Computed values

formula	symmetry	system	measured	theory	remark	result
SO3	Cc	-	-	Slack's formula on r2SCAN's elastic constants	-	lattice thermal conductivity at room temperature from the Slack model 0.6 W/(m K)
CaFe4O6	Cmcm	-	-	r2SCAN+U	-	heat of formation -1.9 eV per atom
CsYO2	P63/mmc	-	-	r2SCAN+rVV10	-	heat of formation -3.0 eV per atom
LiNiPO4	Pc	element: Li	-	r2SCAN+U	-	energy above the convex hull with all lithium removed 187 meV atom⁻¹
CsLuF4	Cmme	-	-	DFT-r2SCAN	-	total magnetic moment per atom 0.0 μ_B/atom
Na2BeCoO4	Pc	-	-	DFT-r2SCAN	-	calculated lowest direct bandgap 1.44 eV
Zr2AsPSe2	P-4m2	-	-	DFT-r2SCAN	-	calculated density 6.43 g/cm^3; formation energy ΔE_cp relative to the most competing phases 79 meV atom⁻¹; cohesive energy 5.01 eV per atom; electronic density of states at the Fermi level N(E_F) 0.33 per eV per atom
CrVO4 (chromium vanadate)	Cmmm	-	CrVO4 (Cmcm): volume 11.38 Å³/atom (diffraction)	DFT-PBE	-	atomic volume 10 Å³ per atom
K2Co(HPO3)2·2H2O	C2/m	-	-	DFT-r2SCAN	-	calculated lowest direct bandgap 1.88 eV
Ca2CrSbO6	P-31c	double counting: following, kelvin: 600	-	PBEsol+DMFT at 600 K, paramagnetic	-	E_g (DMFT, paramagnetic) 2.5 eV; largest long-lived local moment along one axis in paramagnetic DMFT 3.0 μB; maximum root-mean-square z component of the instantaneous local moment in DMFT 3.08 μB
Cs2NaLaAs2	P3m1	-	-	DFT-HSE06	-	calculated band-gap energy 0.0 eV
LiBaBr3	Pnma	-	-	HSEsol	-	total magnetic moment per atom 0.0 μ_B/atom
Tm3AlS6	R-3	-	-	DFT-r2SCAN	-	calculated density 5.26 g/cm^3; formation energy ΔE_cp relative to the most competing phases 72 meV atom⁻¹
Na2PdTe	P-3m1	-	-	r2SCAN+rVV10	-	atomic volume 27 Å³ per atom
PtSnBr6	P1	-	-	rev-vdW-DF2	-	heat of formation -0.5 eV per atom
MnVO3(SO4)	P21	-	-	r2SCAN+U+rVV10	-	heat of formation -1.9 eV per atom
Tm2TeO6	P321	-	-	r2SCAN+rVV10	-	B_0 146 GPa
RbCuCrF6	C2	-	-	DFT-r2SCAN	-	heat of formation -2.7 eV per atom
V3O2F4	Pbcn	-	-	r2SCAN+rVV10	-	calculated density 4.34 g/cm^3; formation energy ΔE_cp relative to the most competing phases 15 meV atom⁻¹; cohesive energy 5.68 eV per atom
LiMgF3	R3c	-	-	DFT-r2SCAN	-	shear modulus 50 GPa; Young modulus 125 GPa
Pb2TiTcO6	Pm	-	-	DFT-r2SCAN	-	atomic volume 13 Å³ per atom
Sr(OH)F (strontium hydroxyfluoride)	P63mc	-	-	r2SCAN+rVV10	-	calculated density 3.96 g/cm^3; formation energy ΔE_cp relative to the most competing phases 62 meV atom⁻¹; cohesive energy 4.81 eV per atom
K2CuPd3O6	R-3m	-	-	DFT-r2SCAN	the magnetic order is undecided	total magnetic moment per atom 0.2 μ_B/atom
BiCoIrO6	P312	-	-	DFT-r2SCAN	-	total magnetic moment per atom 0.0 μ_B/atom
MgCl2 (magnesium chloride)	Fm-3m	-	MgCl2 (R-3m): band gap 7.5 eV (estimated from Cl K X-ray emission and absorption spectra)	DFT-PBE	-	calculated lowest direct bandgap 3.84 eV
Rh2Sb	Fm-3m	-	-	r2SCAN+rVV10	-	total magnetic moment per atom 0.0 μ_B/atom
NaSbO3 (sodium antimonate)	Fddd	-	-	DFT-r2SCAN	-	heat of formation -1.7 eV per atom
CsSnAsSe4	P-1	-	-	r2SCAN+rVV10	-	heat of formation -0.5 eV per atom
LiNiO2	P21/c	start: r²SCAN	-	spin-polarised G0W0@r2SCAN	-	E(lowest empty d) − E_CBM (G0W0, r2SCAN starting point) 0.00 eV
RhSi (rhodium silicide)	P63/mmc	-	RhSi (P213): formation enthalpy -122.17 kJ/mol	DFT-r2SCAN	-	heat of formation -0.7 eV per atom
RbTaN2	I-42d	-	-	DFT-r2SCAN	-	heat of formation -1.1 eV per atom
Ba7Ir6O19	C2/m	-	-	DFT-r2SCAN	-	calculated density 8.65 g/cm^3; formation energy ΔE_cp relative to the most competing phases 1 meV atom⁻¹; cohesive energy 5.37 eV per atom